First-principles data

compound, symmetry, method, remark, volume [Å³/atom], experimental value
ZnNiBa2, R3m, r²SCAN+rVV10, -, 35, -
Au2ThSi2, I4/mmm, PET-OMat-S (machine-learned potential), -, 19, -
Al6Rh5Ru, Immm, DFT-r2SCAN, -, 13, -
Nb4CoNi5Al2, Amm2, DFT-r2SCAN, -, 13, -
Cr2TiO6, P-31m, DFT-r2SCAN, -, 10, -
Ti9Zn3C2N, P-3m1, DFT-PBEsol, -, 14, -
MoZnO4, C2/c, r²SCAN+rVV10, -, 12, MoZnO4 (P-1): volume 14.27 Å³/atom (diffraction)
Cu2HgSiSe2Te2, Aem2, DFT-PBEsol, -, 25, -
Pd2Pt5Ni3Ru2, Imm2, DFT-PBEsol, -, 14, -
Sr3Zn3Si2Ge, R32, PET-OMat-S (machine-learned potential), -, 25, -
In2CdGeN4, I-42m, vdW-DF2, -, 16, -
Pb2AlNaO6, R3, DFT-PBEsol, -, 12, -
MoAlCu4, C2, PET-OMat-S (machine-learned potential), -, 13, -
Pd2Ag7, P-62m, DFT-PBEsol, -, 16, -
Ni5Al, Pmmn, MEAM (force field), doubtful: it relaxed to a cell whose proportions differ from the given one's by over 8%, 11, -
Ni5V, C2/m, DFT-PBEsol, -, 11, -